Simulation summary

Task: estimate the MACE-MPA-0 (machine-learned potential) result for NdLiOS (space group P4/nmm) (remark: without LO-TO splitting).
Answer: highest-frequency Γ mode without LO–TO splitting 512 cm⁻¹

In the lab, WO2 (P21/c) shows a density of 11.05 g/cm³.
Q: What does PBE give for rutile tungsten dioxide?
A: The mass density is 10.56 g/cm^3, the average nearest-neighbor distance is 1.985 Å, the lattice constant a is 5.008 Å, the c lattice constant is 2.706 Å and the average W-site bond length (6 nearest neighbors) is 2.036 Å.

Task: estimate the LDA result for AsIn$_2$P$_2$Sc (space group P$\bar{6}$m2, #187).
Answer: density of states N(E) averaged over approximately E$_F$ ± 0.2 eV 0.140 states/eV per atom

Q: What does HSE06 give for PrBi2O4I (space group P4/mmm) (at 12 GPa)?
A: The net spin moment is 0.2 Bohr magnetons per atom.

Q: What does PBE give for Cu$_3$Ni$_3$Sn$_2$ (space group Pmm2, #25)?
A: The average volume per atom is 14 Å^3/atom.

Task: estimate the PBEsol result for Au$_2$Cl$_3$Cu (space group P$\bar{3}$m1, #164).
Answer: ΔH$_f$ 0.0 eV atom⁻¹

Task: estimate the PET-OMat-S (machine-learned potential) result for AlGaP2 (space group R3m).
Answer: isotropic shear modulus μ (Hill approximation) 48.74 GPa, Young's modulus (Voigt–Reuss–Hill average) 121.1 GPa, C11 151.7 GPa, C12 46.55 GPa, C13 36.87 GPa and C33 161.5 GPa

Task: estimate the PBEsol result for C$_3$NbTaTi (space group I4mm, #107).
Answer: calculated band-gap energy 0.0 eV

Q: What does PBEsol give for Hg$_4$Mg$_2$Se$_3$Te$_3$ (space group P3m1, #156)?
A: The ΔH$_f$ is -0.4 eV atom⁻¹.

Task: estimate the LDA result for TiSiO4 (space group Cmmm) (+3% biaxial strain in the (001) plane, other dimensions held) (remark: without LO-TO splitting).
Answer: highest-frequency Γ mode without LO–TO splitting 796 cm⁻¹

In the lab, unstrained SiC (phase not stated) shows an electron mass of 0.6 m_e.
Task: estimate the PBEsol result for 14H-silicon carbide (+0.8% uniaxial strain parallel to [1$\bar{1}$00]).
Answer: electron effective mass 0.45 m_0

Measurements on VO (Fm-3m) find a volume of 8.57 Å³/atom (diffraction).
Q: What does AM05 give for rocksalt vanadium monoxide (remark: not the ground state; doubtful)?
A: The average volume per atom is 9 Å^3/atom.

Task: estimate the PBE result for ordered AlP$_{0.25}$As$_{0.5}$Sb$_{0.25}$ (space group Cm, #8).
Answer: ΔH$_f$ -0.4 eV atom⁻¹

Q: What does PBE give for trigonal lithium niobate?
A: The directional harmonic mean hole mass ⟨1/m$_h$*⟩⁻¹ is 2.027 m_0.

Q: What does rSCAN give for AsGaInN (space group R3m, #160) (remark: doubtful)?
A: The density of states N(E) averaged over approximately E$_F$ ± 0.2 eV is 0.270 states/eV per atom and the average Fermi velocity is 3.612 10⁵ m/s.

Task: estimate the SCAN result for ZrHg3 (space group Pm-3m) (remark: doubtful).
Answer: average Fermi velocity 4.065 10⁵ m/s

Q: What does PBEsol give for O$_6$RuSr$_2$Ti (space group P4/mmm, #123) (remark: doubtful)?
A: The largest on-site spin moment is 0.312 Bohr magnetons.

Task: estimate the CHGNet 0.3.0 (machine-learned potential) result for a two-dimensional structure of tantalum disulfide (under an in-plane biaxial strain of -1.6%) (remark: without LO-TO splitting).
Answer: highest-frequency Γ mode without LO–TO splitting 313 cm⁻¹

Task: estimate the LDA result for Ga6Se7 (space group P21/m).
Answer: average volume per atom 21 Å^3/atom

Task: estimate the LDA result for K2TaNbO6 (space group P4/mmm) (+4.5% uniaxial strain along [100], other dimensions held).
Answer: lowest ω$_{opt}$(Γ) (< 0 if imaginary) -328.8 cm⁻¹

Task: estimate the PBE result for AlC$_2$GeZr$_4$ (space group P$\bar{6}$m2, #187).
Answer: average volume per atom 17 Å^3/atom

In the lab, unstrained RuAs2 (Pnnm) shows a volume of 16.61 Å³/atom (diffraction).
Task: estimate the r²SCAN result for marcasite-type RuAs2 (space group Pnnm) (+1% biaxial strain in the (001) plane).
Answer: average volume per atom 17 Å^3/atom

Task: estimate the MACE-MPA-0 (machine-learned potential) result for AlBiO$_3$ (space group P4mm, #99) (remark: doubtful: it includes the strain energy of another functional's geometry).
Answer: ΔH$_f$ -2.2 eV atom⁻¹

Task: estimate the rSCAN result for delafossite CuInO2 (space group R-3m) (+1.6% biaxial strain in the (10-10) plane).
Answer: calculated band-gap energy 0.4 eV

Task: estimate the rSCAN result for corundum vanadium sesquioxide (space group R$\bar{3}$c, #167) (external pressure of 15 GPa).
Answer: net spin moment 0.5 Bohr magnetons per atom

Q: What does PBEsol give for AgIn (space group P-6m2) (+1.5% biaxial strain in the (0001) plane)?
A: The relative change in the (0001) interplanar spacing is -1.125 %.

Task: estimate the PET-OMat-S (machine-learned potential) result for HfTa2Si6 (space group C222) (+2.4% biaxial strain in the (010) plane).
Answer: ΔE vs. the undeformed cell 20.23 meV/atom and mean in-plane stress σ$_∥$ (positive = tensile) 8.543 GPa

Task: estimate the PBE result for AlGa$_5$P$_6$ (space group P3m1, #156) (+1% uniaxial strain parallel to [1$\bar{1}$00]).
Answer: avg. transverse strain ε$_T$ -0.211 %

Q: What does r2SCAN+rVV10 give for C7Si5 (space group Cm) (remark: doubtful: it includes the strain energy of another functional's geometry)?
A: The ΔH$_f$ is 0.4 eV atom⁻¹.

Q: What does LDA give for ordered In$_{0.5}$Al$_{0.5}$ScO$_3$ (space group R3, #146)?
A: The electron effective mass is 0.49 m_0.

Task: estimate the PET-MAD-S 1.6 (machine-learned potential) result for AuGa$_3$In$_2$Sb$_6$ (space group P3m1, #156).
Answer: isotropic shear modulus μ (Hill approximation) 18.80 GPa, Young's modulus (Voigt–Reuss–Hill average) 49.90 GPa, C11 77.21 GPa, C12 32.79 GPa, C13 31.73 GPa and C33 86.33 GPa

Q: What does vdW-DF2 give for GeO$_4$Zn$_3$ (space group R3m, #160) (ε$_{biax}$ = +1% in the (0001) plane) (remark: doubtful: the gap is so narrow that the bands may be crossed or inverted)?
A: The calculated minimum direct energy gap is 0.630 eV.